Computed values

* Mo6ZnP (Pm-3, #200): DFT-r2SCAN volume 14.6 Å³ per atom
* LaYSe3 (Pnma, #62): r2SCAN+rVV10 volume 27.7 Å³ per atom
* Cd5(SH)S4Cl (Pmn21, #31): HSE06+D3 volume 22.6 Å³ per atom
* pre-perovskite PTO (I4/m, #87): r2SCAN+U volume 14.8 Å³ per atom; vs experimental value: volume = 14.65 Å³/atom (293 K, diffraction)
* CsSc18Te21 (P-62m): r2SCAN+rVV10 volume 29.4 Å³ per atom
* CuMnS2 (C2/m): DFT-r2SCAN volume 15.6 Å³ per atom
* monoclinic copper germanium sulfide: DFT-HSE06 volume 18.6 Å³ per atom
* Cs4NiAs2 (R-3m, #166): DFT-r2SCAN volume 44.4 Å³ per atom
* Ba4Sr2C9 (C2/m, #12): DFT-r2SCAN volume 19.5 Å³ per atom
* Hf2(CN2)N2 (P-3m1): DFT-r2SCAN volume 12.3 Å³ per atom
* SrB2O4 (P21/c): DFT-HSE06 volume 10.1 Å³ per atom; vs experimental value: SrB2O4 (Pbcn): volume = 12.26 Å³/atom (293 K, diffraction)
* HfTi2C2Sb2 (R-3m, #166): DFT-r2SCAN volume 17.5 Å³ per atom
* HfCu6Zn2Al2Si2 (Immm, #71): DFT-r2SCAN volume 13.3 Å³ per atom
* UZr7B16 (P6/mmm): DFT-r2SCAN volume 10.6 Å³ per atom
* NaYMgMoO6 (Pc, #7): DFT-r2SCAN volume 11.3 Å³ per atom
* Y2ThRu (Pnma, #62): DFT-r2SCAN volume 28.0 Å³ per atom
* antifluorite rubidium selenide: DFT-r2SCAN volume 43.5 Å³ per atom; vs experimental value: volume = 42.97 Å³/atom (diffraction)
* Si2ON2 (Ima2): DFT-r2SCAN volume 11.6 Å³ per atom; vs experimental value: Si2ON2 (Cmc21): volume = 11.82 Å³/atom (diffraction)
* MgZnAl4O8 (Pmma, #51): DFT-r2SCAN volume 9.4 Å³ per atom
* AgMnF6 (P-1): r2SCAN+U volume 12.7 Å³ per atom
* Pd2AlBi (P4/nmm, #129): DFT-r2SCAN volume 19.1 Å³ per atom
* Sm2MgHfO6 (P21/c, #14): DFT-r2SCAN volume 12.5 Å³ per atom
* AcS (Fm-3m, #225): r2SCAN+rVV10 volume 28.0 Å³ per atom
* GeSb8Te (Cm, #8): r2SCAN+D4 volume 30.2 Å³ per atom